Simulation summary

| Formula | Space group | Method | Calculated electronic band gap [eV] | experiment |
|---|---|---|---|---|
| Hg2GeSe4 | I-4 | DFT-HSE06 | 1.25 | optical gap = 1.17 eV (at an unstated temperature, by diffuse reflectance) |
| TlTaCl6 | R-3 | G0W0 with spin-orbit coupling | 4.66 | - |
| Al1 Br1 S1 | Pca2$_{1}$, orthorhombic | DFT-HSE06 | 4.95 | - |
| SD-Li$_{2}$PO$_{2}$N | - | DFT-HSE06 | 7.57 | - |
| rutile GeO2 | P42/mnm | DFT-HSE06 | 3.82 | band gap = 4.6 eV (rutile, single crystal, spectroscopic ellipsometry) |
| scheelite LaNbO$_{4}$ | - | PBE0 | 6.64 | LaNbO4 (C2/c): optical gap = 4.35 eV (from a fit that allows for excitons, at an unstated temperature, by diffuse reflectance, on a powder) |
| I1 O2 Ta1 | Cmcm, orthorhombic | DFT-HSE06 | 1.77 | - |
| In4NbMoS4 | Pm | rev-vdW-DF2 | 0.00 | - |
| I3 Zr1 | P6$_{3}$/mcm, hexagonal | r2SCAN+rVV10 | 0.00 | - |
| Ra2Pt | P63mc | DFT-r2SCAN | 0.00 | - |
| Li2ZnSiTe4 | I-42m | r2SCAN+rVV10 | 1.34 | - |
| As1 Be3 P1 | Cc, monoclinic | DFT-HSE06 | 1.19 | - |
| F4 K2 O1 Te1 | Cmcm, orthorhombic | r2SCAN+rVV10 | 5.37 | - |
| Br1 Lu1 O1 | P4/nmm, tetragonal | DFT-HSE06 | 5.65 | - |
| Cr1 Mn12 Ni3 Si26 | P1, triclinic | DFT-HSE06 | 0.00 | - |
| Cu1 I1 K4 O2 | Ama2, orthorhombic | DFT-r2SCAN | 0.90 | - |